Within r2SCAN meta-GGA, Ti3Co3NiPtAl2 (space group #8) (-2.4% uniaxial strain along [010]) is found to have a DOS within ~0.2 eV of EF of 0.568 states/eV per atom, a spin polarisation in the vicinity of the Fermi level of 13.41 %, a maximum spin magnetic moment on a single atom of 1.447 Bohr magnetons, a total energy per atom referenced to zero strain of 2.314 meV atom⁻¹ and an axial stress under uniaxial loading (tensile positive) of -2.427 GPa.
BaBF5 (space group Pmn21) (+1.5% biaxial strain in the (001) plane) was studied in PET-OMat-S+D3(BJ) (machine-learned potential), where its average volume per atom equals 14.3 Å³ per atom.
Sr4GeS5 (space group #87) was studied in DFT (PBEsol) (remark: doubtful), where its electron band mass equals 0.29 mₑ.
titanium molybdenum indium carbide (TiMoInC) (space group #186) was studied in PET-OMat-S (machine-learned potential), where its formation energy per atom equals -0.43 eV/atom.
Mn2SiGe (space group #4) (+1.6% biaxial strain in the (001) plane) was studied in r2SCAN meta-GGA, where its DOS within ~0.2 eV of EF equals 0.406 states/eV per atom, its spin polarisation in the vicinity of the Fermi level equals -18.47 % and its maximum spin magnetic moment on a single atom equals 2.531 Bohr magnetons.
Within DFT (PBEsol), UCd2P2O10 (space group #12) is found to have a hole eff. mass (directional harmonic avg.) of 1.635 mₑ, a Hill-averaged shear modulus GH of 35.95 GPa, a Young's modulus E in the Hill approximation of 92.61 GPa, a Voigt-Reuss-Hill Poisson ratio ν_VRH of 0.288, a polycrystalline longitudinal sound velocity of 4.771 km/s and an isotropic aggregate VS of 2.603 km/s.
C5H4Br2OS2 (space group #15) (at 2 GPa) was studied in r2SCAN+D3(BJ), where its average volume per atom equals 13.3 Å³ per atom. When C5H4Br2OS2 (C2/c) at ambient pressure is measured, the volume is 15.00 Å³/atom (100 K, diffraction).
Within MS2, AgBiTe2 (space group P4/mmm) is found to have an average volume per atom of 28.6 Å³ per atom. As measured, AgBiTe2 (P-3m1) has a volume of 29.89 Å³/atom (diffraction).